First-principles data

Compound  Symmetry  System  Functional  Remark  Result  observed
monoclinic Cu2WS2Se2  P2  +4.5% uniaxial strain along [010], other dimensions held  rev-vdW-DF2  doubtful  uniaxial stress (tension positive) 3.907 GPa  -
orthorhombic CaTiAsBr  Pmm2  -  PET-OMat-S (machine-learned potential)  -  V/N 24.0 Å³ per atom  -
orthorhombic ordered ZnS0.5Se0.5  Pmn2_1  -  Stillinger-Weber (force field)  -  V/N 21.4 Å³ per atom  -
rhombohedral ordered RuGe0.75Sn0.25  R3  +1.6% biaxial strain in the (0001) plane  PBE  -  energy relative to the unstrained structure 7.615 meV per atom; avg. in-plane stress (+ = tension) 4.820 GPa  -
cubic Laves phase Au2Na  -  -0.75% uniaxial strain along [110]  PBEsol  -  V/N 20.1 Å³ per atom  unstrained Au2Na (Fd-3m): volume 20.16 Å³/atom (diffraction)
orthorhombic Cu2GeSe3  -  -  PBE+D3  -  DOS within ~0.2 eV of E_F 0.148 states/eV per atom  -
trigonal ZrSn3S4Se4  P3m1  -  LDA  doubtful: the gap is so narrow that the bands may be crossed or inverted  calculated bandgap 0.04 eV  -
cubic NaTaO3  Pm-3m  +3% biaxial strain in the (001) plane  LDA  doubtful  m_h* (harmonic average over directions) 1.665 mₑ  -
hexagonal ScZn2Te3Cl  P-6m2  -  optB88-vdW  -  formation energy -0.69 eV/atom  -
orthorhombic Al2SnO5  Cmcm  -  PBEsol  -  formation energy -2.51 eV/atom  -
PbBi2Te4  -  sheet  HSE06  -  calculated E_g^dir 1.652 eV  -
monoclinic In4AlSbPAs5  Cm  -  PET-MAD-S 1.6 (machine-learned potential)  -  formation energy -0.26 eV/atom  -
trigonal ordered In0.25Al0.75N  P3m1  +1% biaxial strain in the (0001) plane  PBEsol  -  m_h* (harmonic average over directions) 0.797 mₑ; energy relative to the unstrained structure 2.514 meV per atom; avg. in-plane stress (+ = tension) 3.548 GPa  -
VNbO4  Cmmm  +1.2% uniaxial strain along [100]  PBEsol  -  magnetization M 0.30 Bohr magnetons per atom  -
trigonal Ti2Si3C5  P3m1  +1% uniaxial strain along [0001], other dimensions held  PBEsol  without LO-TO splitting  highest optical phonon frequency at Γ 836 1/cm  -
trigonal CdZnSeTe  P3m1  +2.4% uniaxial strain along [11-20]  Stillinger-Weber (force field)  -  V/N 28.1 Å³ per atom  -
hexagonal TaMoTe4  P-6m2  +2.4% biaxial strain in the (0001) plane, other dimensions held  rev-vdW-DF2  doubtful  energy relative to the unstrained structure 12.87 meV per atom  -
rhombohedral RbHg2BO3F2  R32  -  mBJ  -  calculated E_g^dir 3.712 eV  -
CsCl-type FeAl  -  +2% biaxial strain in the (001) plane  r2SCAN  -  DOS within ~0.2 eV of E_F 1.036 states/eV per atom; mean carrier speed at the Fermi energy 3.418 10⁵ m/s; spin polarization near the Fermi level -65.63 %; largest local spin magnetic moment μ_spin 2.131 μ_B  unstrained FeAl (Pm-3m): ordered moment 0 μB (for Fe)
Pd2CuSn  P-6m2  -  PET-OMat-S (machine-learned potential)  -  elastic modulus C11 108.5 GPa; elastic modulus C12 116.0 GPa; elastic modulus C13 90.42 GPa; elastic modulus C33 188.1 GPa; elastic modulus C44 49.05 GPa  -
trigonal CrFeTe2  P-3m1  -  r2SCAN  doubtful: it includes the strain energy of another functional's geometry  formation energy -0.01 eV/atom  -
cinnabar-type HgO  -  -0.75% uniaxial strain along [1-100]  PBE+D3(BJ)  -  energy relative to the unstrained structure 0.184 meV per atom; uniaxial stress (tension positive) -0.278 GPa  -
orthorhombic CoNi2Si6  Immm  +1.5% biaxial strain in the (001) plane  GFN1-xTB (tight binding)  -  energy relative to the unstrained structure 3.062 meV per atom; avg. in-plane stress (+ = tension) 1.826 GPa  -
orthorhombic Hf3ZrTiN5  Imm2  -1.5% biaxial strain in the (001) plane  r2SCAN  -  V/N 11.1 Å³ per atom  -